Simulation summary

Hf$_2$WRu (space group P4/mmm)
functional: SevenNet-l3i5 (machine-learned potential)
remark: without LO-TO splitting
highest phonon wavenumber at q = 0 (without LO–TO splitting): 159 cm-1

lead dibromide (space group Fm-3m)
functional: HSE06
theoretical band gap: 3.67 eV
measured: PbBr2 (Pnma): band gap = 4.1 eV (8 K, two-photon excitation spectroscopy)